Computed values

| Formula | Space group | observed | Method | V/N [A^3/atom] |
|---|---|---|---|---|
| CrP4 | C2/m | - | DFT (r2SCAN) | 16 |
| C14H15BrN2O4 | P21 | - | r2SCAN+rVV10 | 10 |
| La2MgIn3 | Fmmm | - | DFT (r2SCAN) | 28 |
| Ca3PbBr8 | P6_3mc | - | r2SCAN+rVV10 | 34 |
| Zn3Ta14S24 | P1 | - | DFT (r2SCAN) | 18 |
| BiFeO3 | Pm | BiFeO3 (R3c): volume 12.40 Å³/atom (10 K, diffraction) | r2SCAN+U | 14 |
| C17H16Br2N2 | P-1 | - | r2SCAN+rVV10 | 10 |
| AgAl5Te8 | C2 | - | r2SCAN+rVV10 | 31 |
| MoRh2Pd | Pmmn | - | DFT (r2SCAN) | 14 |
| Ti2CoIr2CuAl2 | P-4m2 | - | DFT (r2SCAN) | 14 |
| MgRuIn4 | I4/mcm | - | DFT (r2SCAN) | 22 |
| Cs2HgSnCl6 | Fm-3m | - | r2SCAN+rVV10 | 31 |